{"formula": "titanium indium aluminum nitride (Ti₄InAlN₂)", "sg": "P6̄m2", "case": "biaxially strained by +1.2% in the (112̄0) plane", "xc": "PET-OMAD-S (machine-learned potential)", "mean atomic volume [Å³ per atom]": 14}
{"formula": "indium gallium nitride (InGa₂N₃)", "sg": "Cm", "xc": "PBEsol", "mean atomic volume [Å³ per atom]": 13}
{"formula": "cubic Ag₂O", "case": "at 2 gigapascals", "xc": "r2SCAN", "mean atomic volume [Å³ per atom]": 18, "experimental value": "Ag2O (Pn-3m) at ambient pressure: volume 17.50 Å³/atom (diffraction)"}
{"formula": "InGa5Al2N8", "sg": "Cm", "xc": "GFN1-xTB (tight binding)", "mean atomic volume [Å³ per atom]": 13}
{"formula": "L12 CrPt₃", "xc": "r2SCAN", "mean atomic volume [Å³ per atom]": 15, "experimental value": "volume 14.52 Å³/atom (diffraction)"}
{"formula": "TiTaAl₆ intermetallic", "sg": "Cmmm", "case": "biaxially strained by -3% in the (001) plane", "xc": "PET-MAD-S 1.6 (machine-learned potential)", "mean atomic volume [Å³ per atom]": 15}
{"formula": "In₃GaPSb₃", "sg": "Pmm2", "case": "biaxially strained by +0.75% in the (001) plane", "xc": "MACE-MPA-0 (machine-learned potential)", "mean atomic volume [Å³ per atom]": 32}
{"formula": "tungsten phosphide (WP)", "sg": "P6₃/mmc", "xc": "PBE", "mean atomic volume [Å³ per atom]": 15, "experimental value": "WP (Pnma): volume 14.39 Å³/atom (diffraction)"}
{"formula": "aluminum gallium arsenide (Al₂GaAs₃)", "sg": "I4̄m2", "xc": "LDA", "mean atomic volume [Å³ per atom]": 22}
{"formula": "KF", "sg": "Fm-3m", "xc": "PBE", "mean atomic volume [Å³ per atom]": 20, "experimental value": "volume 19.11 Å³/atom (diffraction)"}
{"formula": "SnGe₄Se₅", "sg": "Cm", "xc": "LDA", "mean atomic volume [Å³ per atom]": 22}
{"formula": "SnSi₇C₈", "sg": "P3m1", "case": "biaxially strained by -2.4% in the (0001) plane", "xc": "PBEsol", "mean atomic volume [Å³ per atom]": 11}